Q: What does PBEsol give for PbS2(0 1 0) surface [#58] (10.5 Å film)?
A: The electron affinity (EA) is 3.62 eV.

Q: What does r2SCAN give for CuMgAs(11-20) surface [#156] (8.2 Å film)?
A: The specific surface energy is 0.65 J m-2.

Q: What does HSE06 give for Al7Ag(11-20) surface [#166] (5.7 Å film) (remark: doubtful: it includes the strain energy of another functional's geometry)?
A: The specific surface energy is 0.95 J m-2.

Task: estimate the PET-OMAD-S (machine-learned potential) result for Ga2CuLaMg [#119].
Answer: lowest optical-branch frequency at the BZ center (negative for an imaginary mode) 85.13 cm-1

Task: estimate the r2SCAN result for Ag replacing Zn in ZnCaBa [#129] (1 in 8).
Answer: ΔE_sub -0.07 eV

Q: What does PBEsol give for Pt4Co [#166] (remark: without LO-TO splitting)?
A: The maximum zone-center phonon frequency (no LO-TO splitting) is 266 cm-1.

Q: What does r2SCAN give for an isolated sheet of As2Te3?
A: The electron affinity (EA) is 4.29 eV.

Task: estimate the r2SCAN result for RhZrGe(0 1 0) surface [#62] (4.0 Å film).
Answer: electron work function 4.47 eV

Task: estimate the r2SCAN result for a (110) film of Ti4RhAg (about 8 Å thick) (remark: doubtful: the cells may be in different spin or electronic states, so their differences needn't come from the stated change).
Answer: electronic DOS in a window of about ±0.2 eV centered on the Fermi energy 1.122 states/eV per atom

Task: estimate the HISS result for the (100) surface of UO3 [P212121] (13.0 Å film).
Answer: theoretical Eg 4.65 eV
In experiments on bulk UO3 (phase not stated), the band gap is 2.3 eV.

Task: estimate the PBEsol result for NbHf2TiO8 [#25].
Answer: unit-cell edge length a 3.890 Å, unit cell dimension b 3.992 Å and unit-cell edge length c 9.891 Å

Q: What does PBEsol give for AlAgS2(0 1 0) surface [#33] (7.9 Å film)?
A: The theoretical smallest direct gap is 2.115 eV.
Measurements on bulk AlAgS2 (I-42d) find a band gap of 3.13 eV (single crystal, room-temperature gap).